Simulation summary

Q: What does SOGGA give for Bi2 Ca1 O4 (Fdd2, #43)?
A: The computed band gap is 1.2 eV.

Q: What does HSE06 give for Ba2 C2 Cl1 (C2/c, #15)?
A: The computed band gap is 0.0 eV.

Q: What does HSE12s give for the (100) Ba1 Br3 Rb1 surface (Pmmn, #59) (7.3 Å film)?
A: The computed band gap is 4.9 eV.

Task: estimate the HSE12 result for Sb1 Se2 (C2/m, #12).
Answer: computed band gap 1.5 eV

Task: estimate the LDA result for the (100) surface of β-PtO2 (Pnnm) (8.9 Å film).
Answer: computed band gap 0.0 eV
In the lab, PtO2 (P-3m1) shows a band gap of 1.3 eV (film, optical).

Task: estimate the HISS result for the (100) Cd1 Hg1 S2 surface (P-4m2, #115) (6.2 Å film).
Answer: computed band gap 2.5 eV

Q: What does HSE06 give for the (100) surface of Au5Cu4Ga2 (C2/m) (4.3 Å film)?
A: The computed band gap is 0.0 eV.

Task: estimate the HSE06 result for the (0001) Cu3 In2 surface (P-3m1, #164) (10.8 Å film).
Answer: computed band gap 0.0 eV